GGA-PBEsol gives CaCo2O4 (Pnma) (-0.5% uniaxial strain along [100]) an energy relative to the unstrained structure of 0.245 meV atom⁻¹ and a σ (uniaxial, tension positive) of -1.411 GPa.
Measurements on In1 N1 (P63mc) find a Debye temperature of 660 K (298 K). GGA-PBE predicts that cubic In1 N1 (#216) has a v_t (polycrystal) of 2.804 km s⁻¹ and a Debye temperature derived from elastic moduli of 369.7 K.
MACE-MPA-0 (machine-learned potential) predicts that GaBPSb (Pmm2) has a formation enthalpy of 0.01 eV atom⁻¹.
MACE-MPA-0 (machine-learned potential) predicts that Li2BiSbO6 (R3) has a formation enthalpy of -1.59 eV atom⁻¹.
SevenNet-l3i5 (machine-learned potential) gives monoclinic Cd1 O6 Si2 Sn1 (#15) (+2.4% biaxial strain in the (001) plane) an average volume per atom of 13.8 Å³/atom.
Measurements on TiCl3 (R-3) find a formation enthalpy of -721.3 kJ/mol (powder, 298.15 K, solution calorimetry combined with heat of formation of TiCl4(liq)). PET-OMat-S (machine-learned potential) predicts that β-TiCl3 (P63/mcm) (remark: doubtful: it includes the strain energy of another functional's geometry) has a formation enthalpy of -1.82 eV atom⁻¹.
r²SCAN gives cubic Co2 Hf1 (#227) (at 3 GPa) (remark: without LO-TO splitting) a highest optical phonon frequency at Γ of 335 cm^-1.
As measured, GaAs (F-43m) has a band gap of 1.42 eV (cubic, direct). PBE+D3 predicts that zinc-blende GaAs (F-43m) has a computed minimum direct band gap of 0.250 eV.
rev-vdW-DF2 predicts that tetragonal Al1 Ga1 P2 (#115) (+1.5% uniaxial strain along [100]) has an energy relative to the unstrained structure of 1.871 meV atom⁻¹ and a σ (uniaxial, tension positive) of 1.883 GPa.
In experiments on Ni2MnSn (Fm-3m), the saturation moment per atom is 0.97 μB (low-temperature magnetization). GGA-PBE predicts that Heusler Ni₂MnSn (#225) has a net magnetic moment μ of 1.02 μB/atom.
PBE+D3(BJ) predicts that trigonal Al1 As2 B3 N6 (#156) (at 4 GPa) has a mean density of states in a window of roughly ±0.4 eV centred on E_F of 0.176 states/eV per atom.
PBE+D3 predicts that 2H-CuAlO2 (P63/mmc) (at 15 GPa) has a computed band gap E_g of 2.12 eV.